Simulation summary

Experiment gives Al0.5Ga0.5N (alloy, P63mc) an electronic permittivity of 4.4 (film, in the basal plane, infrared ellipsometry). trigonal Al1 Ga1 N2 (P3m1) was studied in DFT-PBEsol, where its lowest zone-center optical phonon frequency (negative if imaginary) equals 181.2 cm^-1, its mean high-frequency relative permittivity equals 5.128, its long-wavelength refractive index n∞ averaged over polarisation directions equals 2.264 and its extraordinary minus ordinary refractive index equals 0.037.
Within HSE06@PBE, a nanosheet of Mo1 S1 Se1 (-1.5% in-plane biaxial strain) is found to have an ionization potential of 5.63 eV.